Computed values

| compound | space group | case | method | computed bandgap [eV] | experiment |
|---|---|---|---|---|---|
| lead(II) selenite (PbSeO3) | P2_1/m | atomically thin sheet, 3-layer-thick film | HSE06@PBE | 4.1 | bulk PbSeO3 (P21/m): band gap 3.17 eV |
| Hf2ZrSnO8 (hafnium zirconium tin oxide) | I-42m | - | r2SCAN meta-GGA | 4.4 | - |
| theta-aluminum(III) oxide | C2/m | (100) facet, film thickness 5.8 Å | HSE06 hybrid DFT | 5.9 | bulk Al2O3 (θ, C2/m): band gap 7.4 eV |
| B2 caesium chloride | - | (110) facet, film thickness 5.8 Å | HSE06@PBE | 5.6 | bulk CsCl (Pm-3m): band gap 8.3 eV |
| vacancy-ordered double perovskite rubidium hexabromostannate(IV) | - | (111) facet, film thickness 18.4 Å | PW91 | 1.4 | - |
| cadmium difluoride (CdF2) | - | thin (111)-oriented layer, about 10 Å thick, with chlorine in place of the outermost fluorine | r2SCAN meta-GGA | 3.6 | - |
| ZrO2 | P42/nmc | (100) surface, 7.2 Å film | HSE06@PBE | 5.3 | bulk ZrO2 (tetragonal, P42/nmc): band gap 5.8 eV |
| lanthanum ditelluride (LaTe2) | Pma2 | (100) facet, film thickness 6.8 Å | BLYP | 0.0 | - |
| ordered Cd0.5Hg0.5Te | P3m1 | (11-20) facet, film thickness 9.2 Å | HSE06 hybrid DFT | 1.8 | - |
| ReSSe | R3m | - | r2SCAN+rVV10 | 0.0 | ReSSe (alloy, P-1): optical gap 1.39 eV (exciton peak in optical absorption) |
| CaPbTi2O6 (calcium lead titanium oxide) | P4/mmm | - | DFT (PBE) | 1.9 | - |
| In3PAs2 | I-4m2 | (100) facet, film thickness 8.5 Å | DFT (PBEsol) | 0.9 | bulk In3PAs2 (alloy, F-43m): band gap 0.7 eV (0 K, transmission edge and photoluminescence) |
| ordered PbS0.5Se0.5 | P4/mmm | (110) facet, film thickness 9.0 Å | DFT (PBEsol) | 0.6 | bulk PbS0.5Se0.5 (alloy, Fm-3m): band gap 0.33 eV (300 K) |
| ordered AlSb0.75P0.25 | P-43m | - | HSE06@PBE | 1.4 | - |
| titanium digermanide (TiGe2) | - | thin (001)-oriented layer, about 11 Å thick, with silicon in place of the outermost titanium | DFT-LDA | 0.0 | - |
| Cs2Ge2Cl3Br3 | Cm | - | DFT-LDA | 0.2 | - |